Simulation summary

GW (G₀W₀@r2SCAN) run on SnMg2GeO6 (Amm2, orthorhombic), 2/2 superlattice (remark: doubtful: the result may have an error that comes from the set-up or the analysis) finished: photon energy at which the absorption coefficient reaches 10 μm⁻¹ = 5.744 eV
DFT (PBEsol) run on Zn2Ir2VTiMg2 (P-4m2, tetragonal), 1/1 superlattice finished: spectral reflectance at 589 nm = 58.52 %, real refractive index (589 nm) = 3.000, absorption index k at 589 nm = 3.595, real refractive index (193 nm) = 1.340, absorption index k at 193 nm = 2.032
r2SCAN+SOC run on CdFrAs (P-6m2, hexagonal) finished: D(E) averaged from about 0.4 eV below to about 0.4 eV above EF = 0.072 states/eV per atom
DFT (r2SCAN) run on SnAuU (P63/mmc, hexagonal) finished: D(E) averaged from about 0.4 eV below to about 0.4 eV above EF = 0.884 states/eV per atom, degree of spin polarisation around EF = 35.55 %, maximum local spin moment = 2.611 μB [experimental value: SnAuU (alloy, P63/mmc): ordered moment 1.1 μB (for U, neutron powder diffraction)]
HSEsol run on CoSe, sheet, two layers, parallel, Se over a hollow finished: calculated VBM–CBM gap = 0.00 eV
DFT (r2SCAN) run on Ni5Fe (Cmmm, orthorhombic) finished: lattice parameter a = 3.505 Å, lattice constant b = 10.45 Å, c = 3.513 Å, ρ_calc = 9.020 g cm⁻³, average nearest-neighbor distance = 2.458 Å, average distance from Ni to its 12 nearest neighbors = 2.475 Å
DFT (LDA) run on Ni3PtFe2 (P4/mmm, tetragonal) finished: D(E) averaged from about 0.4 eV below to about 0.4 eV above EF = 1.166 states/eV per atom, degree of spin polarisation around EF = -31.76 %, maximum local spin moment = 2.644 μB
DFT (PBEsol) run on PdRhLaSbAs (P4/nmm, tetragonal) finished: D(E) averaged from about 0.4 eV below to about 0.4 eV above EF = 0.446 states/eV per atom